BNaO8Si3 (P-1) / RPBE, Reuss's bound, as under hydrostatic pressure / bulk modulus: 57 GPa [experimental value: bulk modulus = 69 GPa (reedmergnerite, single crystal, high-pressure X-ray diffraction)]
hedenbergite (CaFeO6Si2) / r²SCAN+U, Reuss's bound at 300 K / bulk modulus: 103 GPa [experimental value: bulk modulus = 119 GPa (hedenbergite, K' assumed 4, DAC powder XRD)]
A15-type GeV3 / LDA / bulk modulus: 216 GPa [experimental value: bulk modulus = 168 GPa]
marshite (CuI) / PBE+D3 / bulk modulus: 47 GPa [experimental value: bulk modulus = 35.5 GPa]
AlAs / OFR2 / bulk modulus: 75 GPa [experimental value: bulk modulus = 77 GPa (zincblende)]
CNb2Sn MAX phase (P63/mmc) / r²SCAN, Reuss's bound at 300 K / bulk modulus: 163 GPa [experimental value: bulk modulus = 180 GPa (MAX phase)]
FeAl2O4 (Fd-3m) / LDA / bulk modulus: 213 GPa [experimental value: bulk modulus = 210.3 GPa (single crystal, MHz ultrasonics)]
CrO4Pb (P21/c) / r²SCANh / bulk modulus: 47 GPa [experimental value: bulk modulus = 57 GPa (powder, 295 K, X-ray diffraction in a diamond cell)]
B6Ba (Pm-3m) / revPBE / bulk modulus: 139 GPa
perovskite KMgF3 (Pm-3m) / rev-vdW-DF2 / bulk modulus: 71 GPa [experimental value: bulk modulus = 75.11 GPa (cubic perovskite, 293 K, adiabatic, from single-crystal elastic constants, ultrasonic pulse)]
magnesite (CMgO3), at the r²SCAN equilibrium geometry / AFQMC, under hydrostatic pressure (remark: in a supercell of 10 atoms, carried to the infinite crystal by the RPA) / bulk modulus: 114 GPa [experimental value: bulk modulus = 112.34 GPa (magnesite, 298 K)]
α-ClCs (Pm-3m) / revPBE / bulk modulus: 10 GPa [experimental value: bulk modulus = 18.2 GPa (295 K, average of room-temperature measurements in Landolt-Börnstein)]
CCsNS (Pnma) / r2SCAN / bulk modulus: 13 GPa [experimental value: bulk modulus = 13.2 GPa (adiabatic)]
IrAs3 (Im-3) / rVV10 / bulk modulus: 118 GPa [experimental value: bulk modulus = 150 GPa (skutterudite)]
alpha-Bi / HSEsol / bulk modulus: 39 GPa [experimental value: bulk modulus = 33 GPa (298 K)]
alpha-Sn (Fd-3m) / PBEsol / bulk modulus: 42 GPa [experimental value: bulk modulus = 42.5 GPa (semiconducting form)]
siderite (FeCO3) (R-3c) / PBE0 / bulk modulus: 119 GPa [experimental value: bulk modulus = 117 GPa]
rocksalt SrTe / PBEsol, Reuss's bound at 300 K, on the crystal relaxed again in that / bulk modulus: 34 GPa [experimental value: bulk modulus = 40 GPa (powder, high-pressure X-ray diffraction)]
CsCl-type CoTi / HSE06 / bulk modulus: 146 GPa [experimental value: bulk modulus = 154 GPa]
Bi2MnTe4 (R-3m) / revTPSS, Reuss's bound, as under hydrostatic pressure / bulk modulus: 23 GPa
hcp Cd (P63/mmc) / RPBE, Reuss's bound, as under hydrostatic pressure / bulk modulus: 28 GPa [experimental value: bulk modulus = 49.03 GPa (298 K)]
CrO2Pd delafossite / PBE+D3 / bulk modulus: 176 GPa
C54 Si2Ti (Fddd) / LDA / bulk modulus: 160 GPa [experimental value: bulk modulus = 148.9 GPa (single crystal, Hill average of Nakamura's measured elastic constants)]
Zr2SnC MAX phase (P63/mmc) / vdW-DF3-opt2 / bulk modulus: 136 GPa
karrooite (MgO5Ti2) / HSEsol / bulk modulus: 190 GPa [experimental value: bulk modulus = 158 GPa (karrooite, pseudobrookite type, disordered cations, isothermal, K' fixed at 4, high-pressure X-ray diffraction)]
CuCrO2 (R-3m) / PBE0 / bulk modulus: 173 GPa [experimental value: bulk modulus = 156 GPa (delafossite, powder, 298 K, 3rd-order Birch-Murnaghan fit, high-pressure XRD)]
dioptase (CuSiO3·H2O) / HSE06 / bulk modulus: 98 GPa
bismuthinite (Bi2S3) / vdW-DF3-opt2 / bulk modulus: 39 GPa [experimental value: bulk modulus = 36.6 GPa]
BeAl2O4 (Pnma) / revPBE+D3 / bulk modulus: 222 GPa [experimental value: bulk modulus = 242 GPa (olivine, single crystal, 300 K, isothermal, K' fixed at 4, natural sample, high-pressure X-ray diffraction)]
AuIn2 (Fm-3m) / vdW-DF-cx / bulk modulus: 65 GPa
Co3O4 (Fd-3m) / vdW-DF-cx / bulk modulus: 224 GPa [experimental value: bulk modulus = 190 GPa]
AlSb / r²SCAN+rVV10, Reuss's bound at 300 K / bulk modulus: 56 GPa [experimental value: bulk modulus = 58.17 GPa]